Calculations on CoPtSe4 (P2/m) (+3% uniaxial strain along [010]) with PBEsol+DMFT yield a largest lasting moment of a d shell in the paramagnet of 0.072 μB, a largest instantaneous moment of a d shell of 1.346 μB and a mass enhancement of the quasiparticles of 1.129.

Calculations on WTi$_{3}$N$_{4}$ (P3m1) with AM05 yield a density of states within about 0.2 eV of the Fermi level of 0.656 states/eV per atom.

Calculations on CaScAu2Ga2 (P-3m1) (at 8 GPa) with vdW-DF3-opt1 yield a volume of 17.9 Å³/atom.

With PBEsol, we obtain for SrAs$_{2}$Se$_{3}$S (P1) a hole mass (harmonic mean over directions) of 0.867 m_e, a shear modulus (Hill average) of 7.46 GPa, a Young's modulus (Hill average) of 20.04 GPa, a highest zone-centre vibration of the computed cell of 363.2 cm⁻¹, an energy of mixing from SrAs2S4 and SrAs2Se4 in the P1 structure of -11.03 meV/atom and a Poisson's ratio (Hill average) of 0.344.

Calculations on Pd$_{5}$ZnP (P4/mmm) with AM05 yield a volume of 14.4 Å³/atom.

Calculations on Hf3TiIn (Imm2) (+1% uniaxial strain along [100]) with r2SCAN yield a volume of 21.2 Å³/atom.

Calculations on K$_{3}$Mg$_{2}$BiO$_{6}$ (C2/m) with r2SCAN yield a volume of 13.6 Å³/atom.

With PBEsol, we obtain for Cu$_{3}$PSe$_{4}$ (P$\bar{4}$3m) (-1% biaxial strain in the (001) plane) a volume of 20.0 Å³/atom. In experiments on unstrained Cu3PSe4 (Pmn21), the volume is 20.45 Å³/atom (diffraction).